Computed values

Experimentally, LaTaO4 (P21/c) has a highest zone-centre phonon of 832 cm⁻¹ (polycrystal, 97.5% dense, infrared reflectivity fit). Calculations on monoclinic LaTaO₄ (lanthanum tantalum oxide) (P2/c, #13) with PBEsol (remark: without LO-TO splitting) yield a top zone-centre optical mode of 778 cm⁻¹. Calculations on tetragonal V₂O₅ (vanadium oxide) (I4/mmm, #139) (under 4 GPa) with PBEsol yield a mean density of states in a window of roughly ±0.2 eV centred on EF of 0.292 states/eV per atom. Calculations on trigonal MgCdZnO₃ (magnesium cadmium zinc oxide) (P3m1, #156) ((112̄0) biaxial strain, ε∥ = +2%, ε⊥ = 0) with LDA yield an electron effective mass of 0.19 m0. Calculations on trigonal In₂GaP₂Bi (P3m1, #156) with LDA (remark: without LO-TO splitting) yield a top zone-centre optical mode of 346 cm⁻¹. With PET-OMAD-S (machine-learned potential), we obtain for orthorhombic Lu₂TaNbO₈ (lutetium tantalum niobium oxide) (Immm, #71) (-1.2% strain applied along the [001] axis) a V/N of 12.8 A^3/atom. With SevenNet-l3i5+D3(BJ) (machine-learned potential), we obtain for trigonal CdZn₃S₂Se₂ (P3m1, #156) (under 8 GPa) a V/N of 20.3 A^3/atom. With r2SCAN0, we obtain for monoclinic W₄S₅Se₃ (Pm, #6) (Pm atomic arrangement with 54% mixed pairs) a computed band gap Eg of 2.15 eV. With MACE-MPA-0 (machine-learned potential), we obtain for tetragonal ScGaAlN₃ (scandium gallium aluminum nitride) (I4mm, #107) (-3% strain applied along the [110] axis) an E_strained − E_unstrained of 6.328 meV atom⁻¹ and a uniaxial normal stress (compression negative) of -6.789 GPa. Calculations on WMoO6 (Fm-3m) with PET-OMat-S (machine-learned potential) yield a lowest zone-center optical phonon frequency (negative if imaginary) of -183.7 cm⁻¹. Calculations on orthorhombic LiSb₂ (lithium antimonide) (Cmcm, #63) with PBEsol yield a crystal density of 5.897 g/cm³, a mean nearest-neighbour distance of 2.967 angstrom, a unit-cell parameter a of 4.137 angstrom, a lattice parameter b of 16.27 angstrom, a unit cell dimension c of 4.192 angstrom and a Li-site bond length averaged over the 6 nearest neighbours of 2.960 angstrom. With PBE, we obtain for AgZnH3 (Pm-3m) a density of states at the Fermi level of 0.135 states/eV per atom. With CHGNet 0.3.0 (machine-learned potential), we obtain for cubic CsKCrF₆ (cesium potassium chromium fluoride) (F4̄3m, #216) a V/N of 19.2 A^3/atom. As measured, GaAl2N3 (alloy, P63mc) has a band gap of 4.87 eV (film, optical transmittance and reflectance). Calculations on orthorhombic GaAl₂N₃ (gallium aluminum nitride) (C222, #21) (under 7.5 GPa) with HSE06@PBE yield a computed direct band gap of 4.748 eV. Calculations on monoclinic HfTi₃Ge₄Si₄ (C2, #5) with PET-OMat-S (machine-learned potential) yield a bulk modulus B0 of 121 GPa. With MACE-MPA-0 (machine-learned potential), we obtain for hexagonal AgPtAu₂ intermetallic (P6̄m2, #187) a V/N of 17.3 A^3/atom. Calculations on orthorhombic Na₃PAs₂Br₂ (Fmm2, #42) with HSE06 yield a computed direct band gap of 1.444 eV. With PBE, we obtain for cubic Ge₂C (Fd3̄m, #227) a Hill-averaged shear modulus GH of 28.13 GPa, an E_Hill of 72.97 GPa, a second-order elastic constant C11 of 96.28 GPa, a second-order elastic constant C12 of 41.66 GPa and a second-order elastic constant C44 of 28.70 GPa. When CdTe (P63mc) is measured, the band gap is 1.47 eV (film, UV-Vis absorption). With PBE0@PBE, we obtain for wurtzite CdTe (+1% strain applied along the [11̄00] axis) a computed direct band gap of 2.211 eV. Calculations on tetragonal GeCuTe₂ (P4/mmm, #123) with PET-OMat-S (machine-learned potential) yield a lowest zone-center optical phonon frequency (negative if imaginary) of -31.60 cm⁻¹. Calculations on rhombohedral Al₄HfZrC₅ (aluminum hafnium zirconium carbide) (R3m, #160) ((0001) biaxial strain, ε = +0.8%) with MACE-MPA-0 (machine-learned potential) yield a V/N of 12.2 A^3/atom. Calculations on orthorhombic WRuIr₂ intermetallic (Pmm2, #25) (-1% strain applied along the [001] axis) with PBEsol yield a V/N of 14.1 A^3/atom. With Stillinger-Weber (force field), we obtain for monoclinic Hg₂Zn₂S₃Se (Pm, #6) (remark: without LO-TO splitting) a top zone-centre optical mode of 434 cm⁻¹. With PET-MAD-S 1.6 (machine-learned potential), we obtain for a sheet of KBr (potassium bromide) (remark: without LO-TO splitting) a top zone-centre optical mode of 130 cm⁻¹. Experiment gives SnO2 (P42/mnm) a band gap of 3.6 eV (bulk). Calculations on rutile SnO₂ with GW (G₀W₀@PBE) yield a computed direct band gap of 2.508 eV. Calculations on tetragonal HfAu₂ intermetallic (I4/mmm, #139) with PBE yield a mean density of states in a window of roughly ±0.2 eV centred on EF of 0.476 states/eV per atom and a mean Fermi velocity ⟨vF⟩ of 2.938 10⁵ m/s. As measured, unstrained MgSiO3 (enstatite, Pbca) has a band gap of 8.8 eV (300 K, normal-incidence specular reflectance). With HSE06@PBE, we obtain for rhombohedral MgSiO₃ (R32, #155) (+2.4% strain applied along the [11̄00] axis) a computed band gap Eg of 6.59 eV. With PBE, we obtain for WCrGe2Si2 (Amm2) (+3% biaxial strain in the (001) plane, other dimensions held) a computed band gap Eg of 0.00 eV. Calculations on Nb3TiO8 (Cmmm) with r²SCAN yield a mean density of states in a window of roughly ±0.4 eV centred on EF of 0.373 states/eV per atom. Calculations on A15 Ta₃Au ((001) biaxial strain, ε = +0.75%) with WC yield a mean density of states in a window of roughly ±0.2 eV centred on EF of 1.402 states/eV per atom. Calculations on orthorhombic Ta₂TiMoS₈ (tantalum titanium molybdenum sulfide) (Pmm2, #25) ((010) biaxial strain, ε = +0.5%) with rev-vdW-DF2 yield a mean density of states in a window of roughly ±0.4 eV centred on EF of 0.628 states/eV per atom, an E_strained − E_unstrained of 0.615 meV atom⁻¹ and an average in-plane stress (tensile positive) of 1.153 GPa. With MACE-MPA-0 (machine-learned potential), we obtain for trigonal ScAlN₂ (scandium aluminum nitride) (P3̄m1, #164) (strained +1.8% in shear between [11̄00] and [0001]) an E_strained − E_unstrained of 1.422 meV atom⁻¹ and a shear stress component of 2.535 GPa. Calculations on hexagonal Hf₃Sn₃N₈ (hafnium tin nitride) (P6̄, #174) (at the lattice parameters of Ge₃Sn₃N₈) with PBE (remark: doubtful: a control may not isolate what it is meant to, or may not be quite as described) yield a computed band gap Eg of 1.26 eV.